DFT results

r2SCAN gives In2AlBP4 (Cm) a theoretical bandgap of 0.46 eV.

PBEsol predicts that N$_{\mathrm{O}}$ (4-fold site) in Na$_2$Zn$_2$O$_3$ (P4$_3$2$_1$2, no. 96) (1-in-12 replacement) has a substitution energy E$_{sub}$ of 4.56 eV.

PBE0@PBE predicts that the (010) facet of Cd$_2$HgSTe$_2$ (Imm2, no. 44) (slab thickness = 8.9 Å) has a theoretical E$_g$^dir of 2.303 eV.

LDA gives V$_{\mathrm{Cr}}^{×}$ (6-fold site) in CuCrOS (Pm, no. 6) (pure-element reservoirs, 32-atom supercell) (remark: doubtful: it includes the strain energy of another functional's geometry) a defect formation energy of 1.86 eV.

rigid-ion Morse (force field) predicts that Sn$_2$SiGeO$_8$ (Pmmm, no. 47) has a G$_{Hill}$ of 119.2 GPa, a modulus of elasticity (Hill average) of 308.7 GPa, a highest Γ-point phonon frequency of the simulation cell of 968.9 cm⁻¹, a Poisson's ratio (Voigt–Reuss–Hill average) of 0.295, an aggregate compressional wave velocity V$_P$ of 8.138 km/s and a transverse sound velocity v$_t$ of the polycrystalline aggregate of 4.388 km/s.

LDA predicts that cubic disilver oxide has a theoretical electronic gap between occupied and empty levels of 0.106 eV.

PBE+D3(BJ) gives PbSn$_3$O$_4$ (Pmm2, no. 25) a formation energy of -1.32 eV atom⁻¹.

LDA predicts that γ-TaNO has a theoretical bandgap of 2.11 eV. Measurements on TaNO (C2/m) find a band gap of 2.03 eV (powder, optical).

PBEsol gives the (110) facet of HfCoSi (F$\bar{4}$3m, no. 216) (slab thickness = 4.0 Å) a magnetization M of 0.00 Bohr magnetons per atom.

PBE+D3(BJ) predicts that Sb$_{\mathrm{Sn}}$ in 2H-stannic sulfide (P$\bar{3}$m1, no. 164) (-2.4% biaxial strain in the (0001) plane, 1/9 doping) has a lattice constant a of 3.579 Å, a lattice parameter c of 5.896 Å, a mean dopant-site bond length (CN = 6) of 2.601 Å and a change in average atomic volume of -0.056 %.

r2SCAN+D3(BJ)-ATM gives V$_{\mathrm{O}}^{×}$ in a sheet of MgTiO$_3$ (magnesium titanium trioxide) (30-atom host supercell) (remark: doubtful) an IP of 3.21 eV.

PBEsol predicts that the (11$\bar{2}$0) facet of InAlAsSb (R3m, no. 160) (slab thickness = 8.7 Å) (remark: doubtful: it includes the strain energy of another functional's geometry) has a surface energy of 0.44 J/m^2.

r2SCAN predicts that I substituting for Te (3-fold site) in a sheet of GeIn2Te4 (1 in 16) has a lattice constant a of 4.268 Å, a geometric thickness (center to center of the outermost atoms) of 10.44 Å, a mean dopant-site bond length (CN = 3) of 3.094 Å and a per-atom area change ΔA/A$_0$ of 0.680 %.

LDA predicts that V$_{\mathrm{Ge}}^{×}$ (site 1 of 3) in SiGe (P3m1, no. 156) (in-plane biaxial strain of +1.5%, (0001) orientation (pseudocubic {111}), 24-atom simulation cell) has a net spin magnetic moment per cell of 0.009 μB and a largest single-site spin moment (m$_{max}$) of 0.002 μB.

PET-OMat-S (machine-learned potential) predicts that the (110) facet of PtPdSi (F$\bar{4}$3m, no. 216) (slab thickness = 4.1 Å) has a surface energy of 1.26 J/m^2.

PBEsol gives rock-salt PbSe (Fm-3m) a mean atomic volume of 28.4 Å^3/atom. Experiment gives PbSe (Fm-3m) a volume of 28.45 Å³/atom (120 K, diffraction).